First-principles data

Compound, Space group, Case, Functional, Remark, V/N [A^3/atom], experiment
MgZn3O4, P3m1, +0.8% uniaxial strain along [1-100], rigid-ion Morse (force field), -, 12, -
LiSnTeSe, R3m, -, PET-OMat-S (machine-learned potential), -, 25, -
TaZn₂, Fd3̄m, -, PET-OMat-S (machine-learned potential), -, 15, -
3R-MoS₂, -, P = 2 GPa, GFN1-xTB (tight binding), doubtful: it relaxed to a cell whose proportions differ from the given one's by over 8%, 17, MoS2 (R3m) at ambient pressure: volume 17.68 Å³/atom (diffraction)
Li₄Cd₂SnGeS₈, Pm, P = 1 GPa, MACE-MPA-0 (machine-learned potential), -, 22, -
CaMgHfGe₂, Cmmm, "(001) biaxial strain, ε = -1%", MACE-MPA-0 (machine-learned potential), -, 21, -
Ga4As3P, P-43m, -, DFT-PBE, -, 23, -
Nb2MoRu3Si3, Amm2, -, BLYP, -, 15, -
VSiC2, P3m1, no spin, DFT-r2SCAN, -, 11, -
CuCd₄As₃, P6̄m2, P = 1 GPa, PET-OMat-S (machine-learned potential), -, 22, -
PdNi₃Ge₂Si₂, Pm, -, DFT-r2SCAN, -, 13, -
HfTaTi₂Si₄, Pmm2, P = 3 GPa, vdW-DF-cx, -, 15, -
Pt3PdGe2Si2, Pm, +3% biaxial strain in the (001) plane, DFT-PBEsol, -, 16, -
Tb₃Fe₃Zn, Cmcm, -, DFT-PBE, -, 19, -
PdCuCoSn, P3m1, -, DFT-PBEsol, -, 16, -
MoAg, Pm-3m, -, EAM (force field), -, 16, -